Calculations on Ga4O12SbSc3 (P2) with r2SCAN meta-GGA yield an E_form of -2.6 eV atom⁻¹.

With DFT (PBEsol), we obtain for TaNb2VN4 (P3m1) a V/N of 10 Å³ per atom.

With SCAN, we obtain for TiAuIn (F-43m) an E_form of -0.6 eV atom⁻¹.

With DFT (PBEsol), we obtain for Br6In2KSc (R3) a lowest optical-branch frequency at the BZ center (negative for an imaginary mode) of 35.09 cm⁻¹, a direction-averaged optical dielectric constant of 4.247 and a static refractive index n(0) averaged over directions of 2.061.

With GW (G0W0@HSE06), we obtain for Al2F6MoNa (Fm-3m) (constrained to the NaMoTl2F6 lattice) a calculated bandgap energy of 3.4 eV.

Calculations on Ca3Mg (P-6m2) with DFT-LDA yield a V/N of 34 Å³ per atom.

Calculations on In3Ga2Al2As7 (R3m) (on the lattice of In3Ga2Al2Sb7) with r2SCAN meta-GGA (remark: without LO-TO splitting) yield a highest optical phonon frequency at Γ of 292 cm⁻¹.

With r2SCAN+D3(BJ), we obtain for BiGeO5Sb (Cm) (remark: doubtful: it includes the strain energy of another functional's geometry) an E_form of -1.5 eV atom⁻¹.

With r2SCAN meta-GGA, we obtain for Ca2NiO6Sb (Fm-3m) a V/N of 11 Å³ per atom.

Calculations on AgIn3Ir2 (P4/mmm) with DFT-LDA yield an E_form of 0.0 eV atom⁻¹.

Calculations on 1T-Se2V (under biaxial strain of +1.6% in the (0001) plane, other dimensions fixed) with DFT-LDA (remark: without LO-TO splitting) yield a highest optical phonon frequency at Γ of 350 cm⁻¹.

With vdW-DF-cx, we obtain for Hf6PtAl2 (P-62m) (-3% biaxial strain in the (11-20) plane) an electronic density of states near the Fermi level (within about 0.2 eV) of 0.835 states/eV per atom, a total energy per atom referenced to zero strain of 26.49 meV/atom and an average in-plane stress (tensile positive) of -7.301 GPa.

Calculations on Cu2Ga3 (P-3m1) (uniaxial strain ∥ [0001]: +0.75%) with HSE06 hybrid DFT yield a calculated bandgap energy of 0.0 eV.

With HSE06 hybrid DFT, we obtain for C4GePb2Si2Sn (P1) (uniaxial strain ∥ [001]: -1%) a V/N of 16 Å³ per atom.

Calculations on Mn3S2Te2Zn (Pm) (under +2.4% shear between [001] and [010]) with MACE-MPA-0 (machine-learned potential) yield an ω_max(Γ) of the simulation cell of 278.8 cm⁻¹.

With MN15-L, we obtain for HgP2 (Pna21) (-1.5% uniaxial strain along [001]) a calculated bandgap energy of 1.6 eV.

With DFT (PBEsol), we obtain for Cu4HfTe4 (I-42m) a C13 of 47.97 GPa, a C33 of 100.7 GPa, a C44 of 33.15 GPa, a Hill-averaged Poisson ratio of 0.294, a longitudinal sound velocity vl (polycrystalline) of 3.717 km/s and a transverse wave speed cT in a polycrystalline solid of 2.008 km/s.

Calculations on Mg2Cd5STe6 (R3m) (+2.4% biaxial strain in the (0001) plane, other dimensions held) with optB88-vdW yield a calculated bandgap energy of 0.3 eV.

Calculations on Ge2S10Sn3 (P-3m1) ((0001) in-plane biaxial strain of -1.6%) with rVV10 yield a calculated bandgap energy of 0.5 eV.

With HSE06 hybrid DFT, we obtain for marcasite-type OsP2 (Pnnm) a calculated bandgap energy of 1.4 eV. In experiments on it, the optical gap is 1.2 eV (at 300 K, by optical reflectance, on a polycrystal).

With HSE06 hybrid DFT, we obtain for Bi2NbO10Ta (Amm2) a calculated lowest direct bandgap of 3.174 eV, an isotropic shear modulus μ (Hill approximation) of 19.89 GPa, a VRH-averaged elastic modulus E of 54.67 GPa, a Hill-averaged Poisson ratio of 0.374, a longitudinal sound velocity vl (polycrystalline) of 4.196 km/s and a transverse wave speed cT in a polycrystalline solid of 1.882 km/s.

Calculations on YPSe4 (P-1) with r2SCAN+D3(BJ) yield a conduction-band effective mass of 0.68 m₀.

With DFT (PBEsol), we obtain for Ga2La3 (I4/mmm) an E_form of -0.4 eV atom⁻¹.

With HSE06 hybrid DFT, we obtain for SSe4SnZn4 (R3m) a conduction-band effective mass of 0.82 m₀.